Computed values

r2SCAN meta-GGA gives L12 Cu3Ag in Pm-3m (+1% biaxial strain in the (001) plane) a calculated band gap of 0.0 eV.

r²SCAN+D3(BJ) gives germanium disulphide-II a calculated band gap of 2.8 eV. Experiment gives GeS2 (amorphous) an optical gap of 3.15 eV.

DFT (PBEsol) gives SnGe3 in P-6m2 ((0001) biaxial strain, ε_∥ = +2%, ε_⊥ = 0) a calculated band gap of 0.0 eV.

rev-vdW-DF2 gives GeSc2S2Te2 in R3m (on the lattice of GeAs2S2Te2) a calculated band gap of 0.0 eV.

GW (G0W0 from PBE) gives YScInN3 in P3m1 a calculated band gap of 2.0 eV.

r²SCAN+rVV10 gives Zr2S3Se in P3m1 a calculated band gap of 0.9 eV.

DFT (PBEsol) predicts that bismuth antimonide in R3m (+4.5% axial strain in the [0001] direction) has a calculated band gap of 0.0 eV.

DFT (PBE) predicts that rock-salt silver monochloride has a calculated band gap of 0.9 eV. In the lab, it shows a band gap of 3.2 eV (indirect).

DFT (PBEsol) predicts that HfZr2TiO8 in C222 (uniaxial [100] strain of -3%, laterally clamped) has a calculated band gap of 3.2 eV.

DFT (PBE) predicts that CdZn4Se5 in I-4m2 (-2% axial strain in the [001] direction) has a calculated band gap of 1.0 eV. In the lab, Cd0.2Zn0.8Se (alloy, zincblende, F-43m) shows a band gap of 2.37 eV (film, 300 K, spectroscopic ellipsometry).

DFT (PBE) predicts that Fe4Co3Pt in Cmmm (+1% uniaxial strain along [010]) has a calculated band gap of 0.0 eV.

B3LYP predicts that Sc2O3 in P-3m1 has a calculated band gap of 5.4 eV. In experiments on Sc2O3 (Ia-3), the band gap is 6.0 eV (approximate).

DFT-LDA gives Ga3AlN4 in Amm2 (+2% uniaxial strain along [010]) a calculated band gap of 2.3 eV. Experiment gives Al0.25Ga0.75N (alloy) an optical gap of 4.2 eV (film, nanostructure, 10 K, approximate absorption edge, waveguide layer in GaN quantum dot heterostructure, photoluminescence excitation).

DFT (PBEsol) gives HfZrSi2O8 in I-4m2 (+4.5% biaxial strain in the (001) plane) a calculated band gap of 4.4 eV.

r2SCAN meta-GGA predicts that Y3AlO6 in R3 has a calculated band gap of 5.2 eV.

HSE06@PBE predicts that In2TeSe in Cm (-0.8% uniaxial strain along [100]) has a calculated band gap of 0.8 eV.